PBEsol run on SrRh2B2 (space group Fddd, no. 70) finished: ρ(300 K) = 35 μΩ·cm
PET-OMat-S (machine-learned potential) run on AgCuTlInS4 (space group I-4, no. 82) finished: ΔHf = -0.3 eV per atom
PBEsol run on Zn5S2Se2Te (space group R3m, no. 160), +3% (10-10) biaxial strain finished: volume per atom = 23 Å³/atom
HSE06 run on ZrTi2Pt3Si3 (space group P3m1, no. 156), +2% (0001) biaxial strain finished: calculated minimum vertical band gap = 2.171 eV
BEEF-vdW run on HfSn2GeO8 (space group Imm2) finished: harmonic mean of the directional hole effective masses = 1.696 m0
SCAN+rVV10 run on Bi4S4Br2ICl (space group Fmm2, no. 42) finished: ΔHf = -0.6 eV per atom
HSE06 run on ThOsH6 (space group R-3m, no. 166), +3% biaxial strain in (10-10), no Poisson relaxation finished: calculated energy band gap = 3.1 eV
r2SCAN+SOC run on CaAlSi (space group I41md, no. 109) finished: ΔHf = -0.4 eV per atom
r2SCAN run on Y2NiGa (space group P4/mmm) finished: calculated energy band gap = 0.0 eV
MACE-MPA-0 (machine-learned potential) run on Rb3Tl2InO6 (space group C2/m, no. 12) finished: ΔHf = -1.3 eV per atom
LDA run on ScBa2TaO6 (space group Amm2) finished: calculated minimum vertical band gap = 1.557 eV [lab value: ScBa2TaO6 (Fm-3m): band gap = 4.66 eV (powder, diffuse reflectance)]
PET-MAD-S 1.6 (machine-learned potential) run on defect chalcopyrite ZnAl2Te4 finished: volume per atom = 31 Å³/atom